| compound | symmetry | case | experiment | theory | remark | result |
|---|---|---|---|---|---|---|
| AlRu5 | P-62m, hexagonal | - | - | HSE06 | - | DOS within ~0.2 eV of EF 0.926 states/eV per atom |
| AuCuZr8Hf2 | I4/mmm, tetragonal | - | - | SOGGA | - | E_f -0.1 eV/atom |
| WMoTa2S8 | P1, triclinic | - | - | optB86b-vdW | doubtful: the cells may differ in a second way, such as a distortion that only some of them made, so their differences needn't come from the stated change | DOS within ~0.4 eV of EF 0.454 states/eV per atom |
| Ba2N2F | C2/c, monoclinic | - | - | r²SCAN | - | minimum first-shell distance around N 1.283 Å; first-shell N bond distance (max.) 1.283 Å |
| TiS | P6_3/mmc, hexagonal | -1.6% (10-10) biaxial strain | unstrained TiS (P63/mmc): volume 15.18 Å³/atom (diffraction) | PBEsol | - | cell volume per atom 14 Å³ per atom |
| alpha-WP2 | - | -3% (100) biaxial strain | unstrained WP2 (C2/m): highest zone-centre phonon 508 cm⁻¹ (single crystal, Raman scattering) | r²SCAN | without LO-TO splitting | highest phonon wavenumber at q = 0 (without LO–TO splitting) 486 cm-1 |
| BiZnI | Cmcm, orthorhombic | - | - | rVV10 | without LO-TO splitting | highest phonon wavenumber at q = 0 (without LO–TO splitting) 175 cm-1 |
| NaHgInBr6 | P312 | - | - | PBEsol | - | CBM effective mass 0.28 m₀ |